Simulation summary

formula; symmetry; theory; remark; result; measured
FeNi; Pm-3m; DFT-PBE; -; net spin moment 1.76 μB per atom; FeNi (alloy, Fm-3m): saturation moment per atom = 1.64 μB (magnetic induction)
Sm₅MgBi₃; P6₃/mcm; DFT-r2SCAN; 4f moments left out; "largest site-resolved magnetic moment 0.16 Bohr magnetons; Js 0.04 T; Fermi-level spin polarization magnitude 9 %; magnetic energy difference ΔE = E_other − EFM (lowest-energy other order) 6 meV per magnetic atom"; -
Li₃Lu₂Cl₉; P1; DFT-HSE06; -; calculated VBM–CBM gap 6.36 eV; -
ScBe₂CN; C2/m; DFT-r2SCAN; -; net spin moment 0.00 μB per atom; -